DFT results

r2SCAN run on Hf2TaNbC4 (space group C2/m, #12) finished: lattice constant a = 21.13 Å, lattice constant b = 3.213 Å, lattice constant c = 5.568 Å
PBEsol run on Co2GeSi (space group P21) finished: lattice constant a = 4.475 Å, lattice constant b = 4.476 Å, lattice constant c = 4.486 Å, density = 8.079 g/cm³, mean distance to the nearest neighbour = 2.321 Å, β of the conventional cell = 90.53 °
PBEsol run on HfZr3CN3 (space group I4mm, #107), O_N defect (next to 1 Hf and 5 Zr), dopant: O, 16.7% finished: lattice constant a = 4.564 Å, lattice constant c = 9.175 Å, mean distance from the doped site to its 6 nearest neighbours = 2.352 Å, change in volume per atom = 0.160 %
PBE+D3(BJ) run on Pt3Se4Te2 (space group P3m1, #156) finished: lattice constant a = 3.876 Å, lattice constant c = 14.60 Å
PBE run on TiHfCN (space group P4/mmm, #123), biaxially strained by +0.5% in the ordered crystal's own (001) plane finished: lattice constant a = 3.153 Å, lattice constant c = 4.490 Å
PBE run on Si (silicon), Al_Si defect, 1 in every 54 substituted finished: lattice constant a = 5.481 Å, mean distance from the doped site to its 4 nearest neighbours = 2.429 Å, change in volume per atom = 0.497 %
PBEsol run on Sn3SiO8 (space group Cmmm), F substituting for O (next to 1 Si and 2 Sn), 1 in 16 finished: lattice constant a = 6.704 Å, lattice constant b = 6.539 Å, lattice constant c = 6.222 Å, mean distance from the doped site to its 3 nearest neighbours = 2.163 Å, change in volume per atom = 3.299 %
PBE run on GeSi11 (space group P3m1, #156) finished: lattice constant a = 3.873 Å, lattice constant c = 19.18 Å
r2SCAN run on Ta2TiCN2 (space group Pm, #6), B_C defect, dopant: B, 25% finished: lattice constant a = 5.080 Å, lattice constant b = 2.895 Å, lattice constant c = 5.299 Å, mean distance from the doped site to its 5 nearest neighbours = 2.248 Å, change in volume per atom = 0.919 %
PBE run on GaP (gallium phosphide) (space group I-4m2, #119), As_P defect, +2.4% (001) epitaxial strain, dopant fraction 1/16 finished: lattice constant a = 3.985 Å, lattice constant c = 5.424 Å, mean distance from the doped site to its 4 nearest neighbours = 2.477 Å, change in volume per atom = 0.532 %
PBEsol run on GaAlAsSb (space group P3m1), Cd substituting for Ga (site 1 of 4), 1 in 12 finished: lattice constant a = 4.157 Å, lattice constant c = 27.65 Å, mean distance from the doped site to its 4 nearest neighbours = 2.683 Å, change in volume per atom = 0.486 %
PBE run on IrRhNiAl3 (space group P4mm, #99) finished: lattice constant a = 2.976 Å, lattice constant c = 8.908 Å, density = 9.150 g/cm³, mean distance to the nearest neighbour = 2.561 Å, mean distance from Ir to its 14 nearest neighbours = 2.770 Å
PBEsol run on chalcopyrite copper aluminum disulfide finished: lattice constant a = 5.258 Å, lattice constant c = 10.46 Å, density = 3.552 g/cm³, mean distance to the nearest neighbour = 2.269 Å, mean distance from Al to its 4 nearest neighbours = 2.266 Å; vs measured: a = 5.323, c = 10.44 Å (chalcopyrite, 298 K), density = 3.47 g/cm³ (chalcopyrite)
PBEsol run on orthorhombic lanthanum scandate (space group Pnma, #62) finished: lattice constant a = 5.773 Å, lattice constant b = 8.047 Å, lattice constant c = 5.642 Å; vs measured: a = 5.791, b = 8.095, c = 5.68 Å (diffraction, on the paper's own axes)
PBEsol run on Ge3Si7 (space group Imm2, #44) finished: lattice constant a = 3.889 Å, lattice constant b = 3.891 Å, lattice constant c = 27.45 Å
r2SCAN run on antifluorite lithium sulfide finished: lattice constant a = 5.691 Å; vs measured: a = 5.71 Å (fluorite, X-ray diffraction)